First-principles data

At the PET-OMat-S (machine-learned potential) level, Ru2Ge (P6_3/mmc, #194) shows a C11 of 188.0 GPa, a C12 of 318.1 GPa, a C13 of 158.1 GPa, a C33 of 311.8 GPa and a C44 of 20.51 GPa.
According to GGA-PBEsol, Ba5Sb2OS (P4/mmm, #123) has a θD^el of 209.3 K.
At the PET-OMat-S (machine-learned potential) level, Ba7Sb3N2 (I4/mmm, #139) (at 3 GPa) shows a volume of 33.8 Å^3/atom.
According to r²SCAN-L, Zr3AlN (Cmcm, #63) (+3% uniaxial strain along [010]) has a computed electronic band gap of 0.00 eV.
According to HSE, CaInSn (P6_3/mmc, #194) has a volume of 27.2 Å^3/atom.
According to PBEsol+D3, LiClF6 (R-3) (remark: doubtful: it relaxed to a cell whose proportions differ from the given one's by over 8%) has an electron band mass of 3.41 m_0.
According to BEEF-vdW, Re3P (I-4, #82) has an electronic density of states near the Fermi level (within about 0.4 eV) of 0.672 states/eV per atom.
According to r²SCAN, Li2Nb2Se3S (P3m1) has a volume of 17.7 Å^3/atom.
At the r²SCAN level, CdTiSO6 (P-31c) shows a ρ of 4.924 g/cm³, a mean nearest-neighbour (NN) spacing of 1.774 Å, a lattice parameter a of 4.883 Å, a lattice parameter c of 9.416 Å and a mean distance between the sulfur site and the 6 closest atoms of 1.671 Å.
According to GGA-PBEsol, CuZrP2 (P4/nmm, #129) has a C33 of 228.9 GPa, a C44 of 64.02 GPa, a Hill-averaged Poisson ratio of 0.294, a longitudinal wave velocity of the polycrystalline aggregate of 6.313 km/s, a speed of sound (shear waves, polycrystal) of 3.407 km/s and a θD^el of 462.8 K.
At the HSE12 level, NbMo2Se4Te2 (P-6m2, #187) shows a largest atomic spin magnetic moment of 0.331 μB.
According to r²SCAN, B2 LuZn (Pm-3m) (-1.6% biaxial strain in the (001) plane) has a volume of 20.5 Å^3/atom. When unstrained LuZn (Pm-3m) is measured, the volume is 21.27 Å³/atom (diffraction).
At the r²SCAN+D3(BJ) level, Sn2PtS3Se3 (P3m1) shows a hole effective mass (harmonic mean over directions) of 1.188 m_0.
At the MGGAC level, Pd3Ni3GeSi5 (P4mm, #99) (-3.6% uniaxial strain along [110]) shows an electronic density of states near the Fermi level (within about 0.4 eV) of 0.283 states/eV per atom.
At the GGA-PBEsol level, quartz-type GeO2 (-3% uniaxial strain along [0001], other dimensions held) shows a strain-induced change in total energy of 4.408 meV atom⁻¹ and a uniaxial stress (tension positive) of -3.463 GPa.
At the r²SCAN level, MgSn5Se6 (C2/m) shows a ΔEf of -0.56 eV per atom.
At the PET-MAD-S 1.6 (machine-learned potential) level, Hf4NbC4 (I4/m, #87) (remark: without LO-TO splitting) shows an ω_max(Γ) of 653 1/cm.
According to rigid-ion Morse (force field), BaTi2O5 (Pnma, #62) (+1.6% uniaxial strain along [010]) has a volume of 13.9 Å^3/atom. Experimentally, unstrained BaTi2O5 (C2) has a volume of 12.70 Å³/atom (293 K, diffraction).
At the WC level, MnCo2Pb (Fm-3m, #225) shows a magnetic moment per atom of 1.28 μB per atom.
At the LDA level, C2H8FN4O4P (Cc, #9) (-0.8% uniaxial strain along [001]) shows a computed lowest direct bandgap of 5.060 eV.
At the WC level, Na3Mn2BiO6 (C2, #5) shows an electron band mass of 1.68 m_0.
At the HSE level, Ru2NiAl (Fm-3m, #225) shows a computed electronic band gap of 0.00 eV.
According to HSEsol, Al6Te2Se3S (P3m1, #156) has an electron band mass of 0.44 m_0.
At the PBEsol+D3(BJ) level, cubic K2TeBr6 (Fm-3m, #225) (-3% uniaxial strain along [001], other dimensions held) shows a computed lowest direct bandgap of 2.214 eV.